DFT results

## Ba2AmTeO6 in R-3
r2SCAN meta-GGA results
magnetic moment: 0.60 μB/atom

## CH6ClN2NaO2 in Pmn2_1
r2SCAN+rVV10 results
volume: 10.7 Å^3/atom
measured: volume 11.08 Å³/atom (117 K, diffraction)

## K2ScTe3O12 in R-3m
HSE06 hybrid DFT results
calculated energy band gap: 0.00 eV

## aluminium phosphite in P6_3/m
r2SCAN meta-GGA results
elastic constant C11: 47.0 GPa
elastic constant C12: 21.0 GPa
elastic constant C13: 14.0 GPa
elastic constant C33: 211 GPa
elastic constant C44: 35.8 GPa

## CaGa2Al in Cmcm
r2SCAN meta-GGA results
ε_2 at 3 eV excluding the intraband (Drude) term: 19
ε_2 at 5 eV excluding the intraband (Drude) term: 4.5

## titanium tin carbide MAX phase
r2SCAN meta-GGA results
bare intraband plasma frequency ħω_p: 4.63 eV
minimum principal-axis bare plasma energy ħω_p,min: 3.27 eV
lowest volume plasmon energy E_p: 16.18 eV
absorptance averaged over the solar spectrum in the opaque limit: 47 %
light transmittance τ_v of a 10 nm layer: 25 %
width of the hyperbolic frequency range: 0.00 eV

## Mn5Fe5Si2C2 in Cmcm
r2SCAN meta-GGA results
C 2p electron count per atom (filled states): 3.5
DOS-weighted average of E − E_F over occupied C 2p states: -5.40 eV

## SbP4O12 in C2/c, 121Sb Mössbauer spectrum
r2SCAN meta-GGA results
isomer shift at Sb nuclei (InSb standard): -3.58 mm/s
Sb quadrupole interaction eQV_zz: -1.12 mm/s
principal EFG component V_zz at the Sb site: 2.55 ×10²¹ V/m²
EFG asymmetry parameter η at the Sb site: 0.89

## Sc4Zr3TaN8 in R-3m
r2SCAN meta-GGA results
N 2p electron count per atom (filled states): 4.2
DOS-weighted average of E − E_F over occupied N 2p states: -4.94 eV

## NbAl10 in Fd-3m
r2SCAN meta-GGA results
ε_2 at 3 eV excluding the intraband (Drude) term: 22
ε_2 at 5 eV excluding the intraband (Drude) term: 7.3

## Y6GeTe2S3 in C2/m
r2SCAN meta-GGA results
unscreened plasma frequency: 3.32 eV
rms electron group velocity at E_F: 5.35 ×10⁵ m/s
product of resistivity and mean free path: 24.6 ×10⁻¹⁶ Ω m²
plasma frequency along the direction where it is lowest: 3.08 eV
maximum plasma frequency: 3.49 eV
figure of merit ρλ along the optimal transport axis: 21.8 ×10⁻¹⁶ Ω m²

## Cu4NiSi2S7 in P1
r2SCAN meta-GGA results
density of states effective mass for electrons: 9.6 mₑ
conduction band effective density of states N_c at 300 K: 7.5e+20 cm⁻³
energy of the next same-spin conduction band above the lowest conduction band: 0.18 eV
effective mass of a hole (m*_h): 0.77 mₑ
m*_DOS,h: 1.2 mₑ
effective density of states in the valence band at 300 K: 3.3e+19 cm⁻³

## C8H7N9O8 in P-1
r2SCAN+rVV10 results
ΔH_f: -0.03 eV/atom

## Ca6Pd2Sn in Immm
r2SCAN meta-GGA results
density of states at the Fermi level with spin-orbit coupling: 0.42 per eV per atom

## ScZn2In in Ama2
r2SCAN meta-GGA results
bare intraband plasma frequency ħω_p: 4.72 eV
minimum principal-axis bare plasma energy ħω_p,min: 3.97 eV
lowest volume plasmon energy E_p: 12.86 eV
plasmonic quality factor −ε_1/ε_2 at 633 nm: 0.13
absorptance averaged over the solar spectrum in the opaque limit: 39 %
light transmittance τ_v of a 10 nm layer: 22 %

## Zr2S2IBr in Pmm2
r2SCAN+rVV10 results
minimum Zr–S interatomic distance: 2.54 Å
minimum Zr–Br interatomic distance: 2.74 Å
minimum Zr–I interatomic distance: 2.93 Å